Calculated properties

Au₂GaPb₂ (Cmc2₁) (-1.5% uniaxial strain parallel to [100]) was studied in PBEsol, where its cell volume per atom equals 24.8 Å3/atom.
Au₂Ag₂In (C2/c) was studied in PBEsol, where its heat of formation equals -0.13 eV per atom.
Within r²SCAN, ordered Y₂Si₀.₅Ge₀.₅Se (Cmmm) is found to have a heat of formation of -1.59 eV per atom.
Pt2Ag3 (I4/mmm) was studied in MACE-MPA-0 (machine-learned potential), where its Voigt–Reuss–Hill shear modulus equals 42.10 GPa, its polycrystalline Young's modulus (Hill) equals 113.6 GPa, its elastic constant C11 equals 224.2 GPa, its elastic constant C12 equals 58.13 GPa, its elastic constant C13 equals 103.4 GPa and its elastic constant C33 equals 154.9 GPa.
BaSrY2O5 (P-1) (P-1 order with 100% unlike pairs) was studied in PBEsol, where its harmonic mean of the directional hole effective masses equals 1.386 m₀ and its ΔE relative to the Cm configuration equals -2.985 meV/atom.
Within rVV10, C₂₂H₁₄N₂ (P2₁/c) (pressurized to 1 GPa) (remark: doubtful) is found to have a harmonic mean of the directional hole effective masses of 2.030 m₀.
Within r²SCAN, SnGa4S7 (Pc) (+2% biaxial strain in the (001) plane, other dimensions held) is found to have a me* of 0.37 m₀.
NbWB₂ (Amm2) was studied in PET-OMAD-S (machine-learned potential), where its cell volume per atom equals 10.7 Å3/atom.
Within LDA, MnRuRhGe (F-43m) (-2% biaxial strain in the (001) plane) is found to have a total magnetic moment per atom of 1.00 μB/atom.
CuNCO (P2₁/m) (+0.75% (001) biaxial strain) was studied in GW (G0W0 from HSE06), where its computed smallest direct gap equals 5.312 eV.
AlGa₄NP₄ (R3m) (-3% (0001) biaxial strain) was studied in rMS-RPBEl, where its E(ε) − E(0) equals 22.10 meV/atom and its average in-plane stress (tensile positive) equals -6.772 GPa.
Y8AsP3Sb4 (I4/mmm) was studied in LDA, where its computed energy band gap equals 0.00 eV.
B₇NP₆ (I-4m2) was studied in HLE17, where its computed energy band gap equals 1.47 eV.
Cs₂NaYbCl₆ (Fm-3m) ((001) plane strained biaxially by +2.4%, remaining dimensions unchanged) was studied in PET-OMat-S (machine-learned potential), where its E(ε) − E(0) equals 4.217 meV/atom and its average in-plane stress (tensile positive) equals 0.823 GPa.
Mg₄CuGa (I422) (+2.4% (110) biaxial strain) was studied in HSE06, where its DOS near EF (about ±0.2 eV) equals 0.290 states/eV per atom.
Within MACE-MPA-0 (machine-learned potential), La₂TbAg (P4/mmm) (remark: without LO-TO splitting) is found to have a highest optical phonon frequency at Γ of 94 cm-1.
LiBSe2 (I-42d) was studied in r²SCAN, where its me* equals 0.40 m₀.
Within r²SCAN, La₂CuO₄ (Cmce) (-3% (001) biaxial strain) is found to have a DOS near EF (about ±0.4 eV) of 0.153 states/eV per atom, an E(ε) − E(0) of 18.88 meV/atom and an average in-plane stress (tensile positive) of -7.354 GPa.
In₂Ga₂N₂AsSb (C2) was studied in r²SCAN+rVV10 (remark: doubtful: it includes the strain energy of another functional's geometry), where its heat of formation equals -0.15 eV per atom.
Ag₃Rh₃Ni₆Al₄ (Cm) was studied in MACE-MPA-0 (machine-learned potential), where its softest optical mode frequency at q = 0 (negative if unstable) equals 71.54 cm-1.
Within r²SCAN+D3(BJ), ordered SnS₁.₅Se₀.₅ (P-1) (-3.6% (001) biaxial strain) is found to have a computed smallest direct gap of 0.820 eV.
Nb4Pt3Rh (Pmmm) was studied in PBEsol, where its Debye temperature ΘD from the average sound velocity equals 398.0 K.
Within HLE16, zircon-type LuVO₄ (+1% uniaxial strain parallel to [110]) (remark: doubtful) is found to have a harmonic mean of the directional hole effective masses of 5.396 m₀.
Li₄OBr₂ (I4/mmm) (+2% (110) biaxial strain) was studied in PET-OMat-S (machine-learned potential), where its cell volume per atom equals 15.8 Å3/atom.
In the lab, PbO (P4/nmm) shows a volume of 19.64 Å³/atom (diffraction). Within rev-vdW-DF2, PbO (F-43m) is found to have a cell volume per atom of 22.2 Å3/atom.
ordered HfGe₀.₅Si₀.₅O₄ (P-4m2) (+1% (001) biaxial strain) was studied in PBEsol, where its harmonic mean of the directional hole effective masses equals 2.967 m₀, its E(ε) − E(0) equals 1.948 meV/atom and its average in-plane stress (tensile positive) equals 2.885 GPa.
Rb₂CaF₂I₂ (I4/mmm) was studied in PET-MAD-S 1.6 (machine-learned potential), where its softest optical mode frequency at q = 0 (negative if unstable) equals 38.72 cm-1.
Zr₂TiS₃Se₃ (R3) was studied in LDA (remark: doubtful: it includes the strain energy of another functional's geometry), where its heat of formation equals -1.41 eV per atom.
Within PBEsol, AlHf2NbO8 (I-4m2) (-0.8% biaxial strain in the (001) plane) is found to have an absorption edge at α = 10 μm⁻¹ of 4.122 eV, a reflectivity at 589 nm of 14.27 %, a n(589 nm) of 2.214, an imaginary refractive index (589 nm) of 0.000, a n(193 nm) of 2.588 and an imaginary refractive index (193 nm) of 1.071.
Within PET-OMAD-S (machine-learned potential), Cu₃NbSe₄ (I-42m) is found to have a bulk modulus K of 75 GPa.
In the lab, unstrained DyAgCu4 (AuBe5 type, F-43m) shows a saturation moment per atom of 1.47 μB (polycrystal, 4.2 K, extrapolated to infinite field, Faraday magnetization). Within PBEsol, DyAgCu₄ (F-43m) (-1% (111) biaxial strain) is found to have a total magnetic moment per atom of 0.81 μB/atom.
ordered W₀.₂Mo₀.₈ (C2/m) was studied in r²SCAN, where its cell volume per atom equals 15.8 Å3/atom.